{"compound": "Ti₂SrBaO₆", "space_group": "#99", "system": "under uniaxial strain of +2.4% in the [100] direction", "method": "GGA-PBEsol", "theoretical E_g (direct) [eV]": 2.275, "experimental value": "Ti2SrBaO6 (alloy, Pm-3m): smallest direct gap = 3.96 eV (film, optical transmittance)"}
{"compound": "In5AlN6", "space_group": "P3m1", "method": "B3LYP", "theoretical E_g (direct) [eV]": 1.348}
{"compound": "W2Se3Te", "space_group": "P3m1", "system": "+2% biaxial strain in the (0001) plane", "method": "MS2", "theoretical E_g (direct) [eV]": 0.964}
{"compound": "ZnMgO₂", "space_group": "#8", "method": "HSE06@PBE", "theoretical E_g (direct) [eV]": 3.580, "experimental value": "ZnMgO2 (alloy, P63mc): band gap = 4.5 eV (film)"}
{"compound": "AlGa₂In₃N₆", "space_group": "#156", "method": "HSE06@PBE", "theoretical E_g (direct) [eV]": 1.195}
{"compound": "AlIn₂P₃", "space_group": "#119", "method": "HSE06@PBE", "theoretical E_g (direct) [eV]": 2.092}
{"compound": "SnGeSiO6", "space_group": "P2", "method": "GGA-PBEsol", "theoretical E_g (direct) [eV]": 2.707}
{"compound": "Zn₂Sn₃MgO₆", "space_group": "#156", "method": "HSE", "theoretical E_g (direct) [eV]": 1.632}